Formula; Symmetry; Case; Method; Remark; Result; measured
MgCdZn2O4; Pmm2; -; MACE-MPA-0 (machine-learned potential); -; "Hill shear modulus 33.92 GPa; modulus of elasticity (Hill average) 92.15 GPa; Poisson's ratio (Hill) 0.358; longitudinal sound speed in the polycrystalline material 5.459 km/s; transverse elastic wave velocity in the polycrystal 2.564 km/s; Debye temperature (elastic) 362.3 K"; -
TiZrSr2O6; I4/m; -; LAK; -; calculated lowest direct band-gap energy E_dir 3.353 eV; -
GeSe; -; freestanding sheet, -1.5% in-plane biaxial strain; LDA; without LO-TO splitting; highest optical phonon frequency at Γ 232 cm⁻¹; -
ε-FeSi; P213; +1% biaxial strain in the (111) plane; PET-MAD-S 1.6 (machine-learned potential); without LO-TO splitting; highest optical phonon frequency at Γ 463 cm⁻¹; unstrained FeSi (cubic, P213): highest zone-centre phonon = 466 cm⁻¹ (single crystal, 20 K, infrared reflectivity with Kramers-Kronig analysis)
bcc Cr; -; -; PET-MAD-S 1.6 (machine-learned potential); -; V/N 11 Å³ per atom; volume = 11.99 Å³/atom (diffraction)
HgCd3STe3; Pm; (100)-plane biaxial strain: +0.5%; PBEsol; -; V/N 32 Å³ per atom; -
Sc2Sb2Se3Te3; -; freestanding sheet; LDA; doubtful; ionisation energy 5.6 eV; -
L12 Pt3Mn; -; -; PBE; -; V/N 15 Å³ per atom; volume = 14.80 Å³/atom (diffraction)
SrNa4Se2F2; P4/mmm; -; PBE+D4; -; V/N 28 Å³ per atom; -
Cd2PCl; -; freestanding sheet, in-plane uniaxial ε = +1.6%, ⊥ shortest lattice translation; PBE; doubtful; work function φ 4.6 eV; -
InAg; P-6m2; -; PET-OMat-S (machine-learned potential); -; V/N 21 Å³ per atom; -
B2SbAs; R3m; -; r²SCAN; -; V/N 16 Å³ per atom; -
W2Se3S; Cm; (100)-plane biaxial strain: -1.5%; PBE+D3(BJ); -; V/N 19 Å³ per atom; -
NiRu2; P4/nmm; (100)-plane biaxial strain: -1%; r²SCAN; -; "mean density of states in a window of roughly ±0.2 eV centred on EF 1.224 states/eV per atom; E_strained − E_unstrained 4.823 meV/atom; avg. in-plane stress (+ = tension) -5.769 GPa"; -
HfSSe; -; sheet; PBE; -; average in-plane Young's modulus of the sheet 72.08 N/m; -
PbZnSeTe; R3m; -; HSE06@PBE; -; calculated lowest direct band-gap energy E_dir 1.933 eV; -
Cu2ClI; R-3m; -; PBEsol; -; calculated VBM–CBM gap 0.0 eV; -
SnSiO4; P2; at 3 GPa; PBE; -; V/N 14 Å³ per atom; -
AlIn3O6; R3; -; PBE; doubtful: it includes the strain energy of another functional's geometry; ΔEf -1.8 eV per atom; -
TaFeO4; P2_1/c; -; AM05; -; net magnetic moment μ 0.0 μB/atom; -
Hf4ScN5; I4/m; under uniaxial strain of -3% in the [110] direction, other dimensions fixed; PBE; -; "mean density of states in a window of roughly ±0.2 eV centred on EF 0.261 states/eV per atom; uniaxial normal stress (compression negative) -17.13 GPa"; -
CuPt-ordered InAlP2; R3m; -; PBEsol; -; me* 0.32 m_0; -
B2 MnNi; Pm-3m; at 16 GPa; revPBE; -; "Fermi-level density of states 0.799 states/eV per atom; average electron speed at the Fermi level 3.456 10⁵ m/s; spin polarization near EF -69.71 %; maximum local spin moment 3.287 μB"; -
SnAl2ZnO6; P-3m1; -; MACE-MPA-0+D3(BJ) (machine-learned potential); -; lowest ω_opt(Γ) (< 0 if imaginary) 61.80 cm⁻¹; -